DFT results

With r2SCAN, we obtain for C2Sc3 (C2/m) a bulk modulus of 101 GPa.
Calculations on CoIr3Be4 (Im-3m) with r2SCAN yield a formation energy of -0.49 eV/atom.
Calculations on B39P40Si (P-4) with r2SCAN+rVV10 yield a bulk modulus of 170 GPa.
With HSE06, we obtain for Ga2O5Si (Pnnm) a theoretical band gap of 5.40 eV.
Calculations on the (01-12) surface plane of Y2C (yttrium hypocarbide) (P-3m1) with r2SCAN yield a work function of 2.84 eV. When Y2C (R-3m) is measured, the work function is 2.9 eV (polycrystal, photoelectron spectroscopy).
Calculations on Cs2HgCl4 (caesium tetrachloromercurate) (Pnma) with r2SCAN+rVV10 yield a volume of 34.4 Å³/atom. In experiments on Cs2HgCl4 (Pnma), the volume is 35.76 Å³/atom (295 K, diffraction).
Calculations on AsRhTi (Pnma) (compare: structure) with RPBE yield a volume in RPBE of 15.50 Å³ per atom and a formation energy in RPBE of -0.829 eV per atom. In experiments on AsRhTi (Pnma), the volume is 14.88 Å³/atom (diffraction).
With r2SCAN+rVV10, we obtain for Cs2Sc5Cu6Sn6 (P3m1) a mean surface energy of the equilibrium shape of 0.34 J/m², a share of the equilibrium shape on its main form of face of 79 %, a flatness of the equilibrium shape of 7.27, an elongation of the equilibrium shape of 1, a sphericity of the equilibrium shape of 0.52 and a formation energy of a 5 nm particle of -0.369 eV per atom.
With r2SCAN+rVV10, we obtain for As2InK3(411) surface (Ibam) (remark: perhaps lowered by a distortion) a surface energy of 0.37 J/m2.
Calculations on Ni2Si2Tb (I4/mmm) with r2SCAN yield a density of 7.45 g/cm³, an energy above competing phases of -58 meV/atom and a states at Fermi level of 0.59 per eV per atom.
Calculations on P on S's site in AgGaAl2S5 (P21) with the study of a defect (r2SCAN, against HSE06's band edges, with one trapped carrier's self-interaction removed) yield a defect's formation energy in mid-gap, under the growth that favours it of 0.29 eV.
With r2SCAN, we obtain for BaBeGeO4 (P21/c) a volume of 13.7 Å³/atom.
Calculations on Rb2Mg17Te18 (Cmm2) with HSE06 yield a theoretical band gap of 0.21 eV.
Calculations on Cr6FeMn5N12 (Cm) with r2SCAN yield a magnetic moment of 0.00 μB/atom.
With PBEsol, we obtain for inverse perovskite Ba3GeO (Pnma) a shear modulus of 22 GPa and a Young's modulus of 55 GPa.
Calculations on GeH16S16Zn7 (C2) with r2SCAN yield a density of 2.52 g/cm³, an energy above competing phases of 37 meV/atom and a cohesive energy of 2.90 eV/atom.
Calculations on Gd10Lu3O24Sc3 (R-3) with r2SCAN yield a shear modulus of 63 GPa and a Young's modulus of 165 GPa.
Calculations on MnO4Sc2(310) surface (Fd-3m) with r2SCAN+U yield a surface energy of 1.52 J/m2.
Calculations on BaIr4Sb12 (Im-3) with r2SCAN yield a volume of 24.7 Å³/atom.
With r2SCAN+rVV10, we obtain for Ca5In2Sb6 (Pbam) a formation energy of -0.94 eV/atom.
Calculations on AlBr7Te (Pc) with r2SCAN+rVV10 yield a magnetic moment of 0.00 μB/atom.
With r2SCAN+rVV10, we obtain for Rb2BeSiTe2Se2 (Fdd2) a density of 3.95 g/cm³, an energy above competing phases of 51 meV/atom and a cohesive energy of 3.47 eV/atom.
Calculations on zinc-blende beryllium telluride(110) surface with the study of adsorption in HSE06+D4 (starting from r2SCAN's structures) yield an adsorption energy of CO by HSE06+D4 of -0.90 eV.
Calculations on GeMoO5 (P4/n) with r2SCAN yield a formation energy of -1.91 eV/atom.